Computed values

Crystal	Symmetry	System	experiment	Theory	Remark	Result
SnGe4SiN8	Pm	-0.8% uniaxial strain along [100]	-	DFT-PBEsol	-	longest distance from Ge to its first shell of neighbours 1.892 Å; mean transverse strain 0.215 %
Co$_{2}$GeSi	P2$_{1}$	+1.5% uniaxial strain along [100]	-	DFT-PBEsol	-	energy relative to the unstrained cell 1.858 meV/atom; uniaxial stress, positive in tension 3.519 GPa
2H-InCuO$_{2}$	-	-2% biaxial strain in the (0001) plane	-	PBE+D3	-	energy relative to the unstrained cell 6.720 meV/atom; mean in-plane stress, positive in tension -3.762 GPa
PbSi5Ge6	P3m1	-1% uniaxial strain along [0001]	-	AM05	-	volume 22.9 Å³ per atom
GaAlNP	Pmm2	-	-	DFT-PBE	-	longest distance from N to its first shell of neighbours 2.094 Å
frankdicksonite (BaF$_{2}$)	-	-2% biaxial strain in the (110) plane	unstrained BaF2 (fluorite, Fm-3m): highest zone-centre phonon 240.9 cm⁻¹ (single crystal, 300 K, Raman spectroscopy)	DFT-PBE	without LO-TO splitting	highest zone-center phonon frequency 251 cm⁻¹
Sn2CGe	R3m	-1.5% biaxial strain in the (10-10) plane	-	SevenNet-0 (machine-learned potential)	-	energy relative to the unstrained cell 2.702 meV/atom; mean in-plane stress, positive in tension -1.385 GPa
ZrNbN2	P4/mmm	-	-	DFT (r2SCAN)	-	lowest optical phonon at the zone centre (negative if imaginary) 115.1 cm⁻¹
Zn$_{3}$CdS$_{3}$Se	Pm	-	-	DFT-PBEsol	-	transverse speed of sound in a polycrystal 2.387 km/s; elastic Debye temperature 287.4 K
CuAg$_{5}$Ge$_{2}$	Pm	-	-	DFT-PBEsol	doubtful: the k-mesh, or the interpolation on it, may be too coarse	density of states within about 0.2 eV of the Fermi level 0.263 states/eV per atom
WS$_{2}$	P6$_{3}$/mmc	+3% biaxial strain in the (0001) plane	unstrained WS2 (P63/mmc): band gap 1.32 eV (indirect, bulk)	r²SCAN+D3(BJ)-ATM	-	calculated band gap 0.64 eV
hexagonal BN	-	+1% biaxial strain in the (0001) plane	-	BLYP	doubtful	hole mass (harmonic mean over directions) 0.989 m_e